Calculated properties

With B3PW91, we obtain for Ge4SSeTe2 (No. 166) (at 1.5 GPa) a calculated smallest direct gap of 0.700 eV.
Calculations on In2BiSbS6 (No. 31) (+1.5% (100) biaxial strain) with GW (G₀W₀@HSE06) yield a calculated smallest direct gap of 2.794 eV.
With DFT-PBEsol, we obtain for YSc6InN8 (No. 65) a calculated smallest direct gap of 0.346 eV.
With DFT-PBEsol, we obtain for Mg3HgS2Se2 (R3m) a calculated smallest direct gap of 1.109 eV.
Calculations on TaNbAs2O10 (No. 38) (in the TaNbV2O10 lattice) with HISS yield a calculated smallest direct gap of 5.629 eV.
With DFT-PBEsol, we obtain for ordered In0.25Al0.75As (No. 121) (in the InAl3P4 lattice) a calculated smallest direct gap of 1.318 eV.
With DFT-HSE06, we obtain for BaZnOSe (No. 156) (in the BaZnOTe lattice) a calculated smallest direct gap of 2.476 eV.
With HSE12s, we obtain for ordered In0.125Ga0.875Sb (No. 160) a calculated smallest direct gap of 0.544 eV.
Calculations on In4AlGaP2As4 (No. 8) (-1.5% (001) biaxial strain) with r²SCAN+SOC yield a calculated smallest direct gap of 0.640 eV.
Calculations on Sc2InYN4 (No. 10) with PBE0-1/3 yield a calculated smallest direct gap of 3.180 eV.
Calculations on CsRbCaF4 (I4mm) with DFT-HSE06 yield a calculated smallest direct gap of 8.172 eV.
Calculations on InAlPAs (No. 156) (at 3 GPa) with GLLB-SC yield a calculated smallest direct gap of 2.495 eV.
With PBEsol+D3(BJ), we obtain for BiIn2SbTe6 (No. 6) (remark: doubtful: the gap is so narrow that the bands may be crossed or inverted) a calculated smallest direct gap of 0.223 eV.
With DFT-r2SCAN, we obtain for RbMgAs (No. 129) a calculated smallest direct gap of 1.682 eV.
With DFT (LDA), we obtain for RbKSb2S4 (No. 5) (+1.6% (001) biaxial strain, out-of-plane dimension fixed) a calculated smallest direct gap of 1.753 eV.
Calculations on AlGa2P2Sb (No. 8) (+2% (100) biaxial strain) with GW (G₀W₀@HSE06) yield a calculated smallest direct gap of 1.768 eV.
With vdW-DF-cx, we obtain for InSbCl6 (No. 149) a calculated smallest direct gap of 3.004 eV.
Calculations on kesterite Ag2ZnSnTe4 (+0.75% (001) biaxial strain) with HSEsol yield a calculated smallest direct gap of 0.856 eV, an energy relative to the unstrained cell of 0.527 meV/atom and a mean in-plane stress, positive in tension of 0.360 GPa.
With DFT (LDA), we obtain for BaZnO2 (R-3m) (at 1 GPa) a calculated smallest direct gap of 3.095 eV.
With BLYP, we obtain for HfTiSi2O8 (No. 21) (-0.75% uniaxial strain parallel to [010]) a calculated smallest direct gap of 2.458 eV.
With DFT-PBEsol, we obtain for PbHgS2 (No. 31) (at 1 GPa) (remark: doubtful: the gap is so narrow that the bands may be crossed or inverted) a calculated smallest direct gap of 0.194 eV.
Calculations on Ag3PS4 (Pmn21) (-1% biaxial strain in the (100) plane) with HISS yield a calculated smallest direct gap of 2.902 eV. As measured, unstrained Ag3PS4 (Pmn21) has a band gap of 2.43 eV (powder, diffuse reflectance).
With TASK, we obtain for CaAgAs (No. 216) (in the CaAgSb lattice) a calculated smallest direct gap of 0.168 eV.
With DFT-HSE06, we obtain for Cd2Be2SSe3 (Amm2) a calculated smallest direct gap of 2.470 eV.
With DFT-HSE06, we obtain for MgZn3Se3Te (No. 38) (+1.5% (001) biaxial strain) a calculated smallest direct gap of 2.182 eV.
With HSE12s+SOC, we obtain for Cu2ZnHfS4 (No. 121) (+1.6% (001) biaxial strain, out-of-plane dimension fixed) a calculated smallest direct gap of 2.491 eV.
Calculations on GeSn2S6 (No. 148) with GW (G₀W₀@r²SCAN) yield a calculated smallest direct gap of 2.379 eV.
With HISS, we obtain for AgF (No. 194) (remark: doubtful: it relaxed to a cell whose proportions differ from the given one's by over 8%) a calculated smallest direct gap of 2.884 eV. Measurements on AgF (Fm-3m) find a smallest direct gap of 4.63 eV (single crystal, direct transition at zone centre).
With DFT (LDA), we obtain for wurtzite CdS (P63mc) (+2% uniaxial strain along [0001]) a calculated smallest direct gap of 0.852 eV. When unstrained CdS (P63mc) is measured, the band gap is 2.42 eV.
With DFT-r2SCAN, we obtain for InCdGaF6 (No. 149) a calculated smallest direct gap of 3.237 eV.
Calculations on NiO2 (R-3m) with DD-RSH-CAM yield a calculated smallest direct gap of 3.634 eV.
Calculations on ZnGa2Se4 (No. 111) with r²SCAN+D3(BJ) yield a calculated smallest direct gap of 1.738 eV. Experiment gives ZnGa2Se4 (defective stannite, I-42m) a band gap of 2.32 eV (single crystal, 298 K, optical absorption).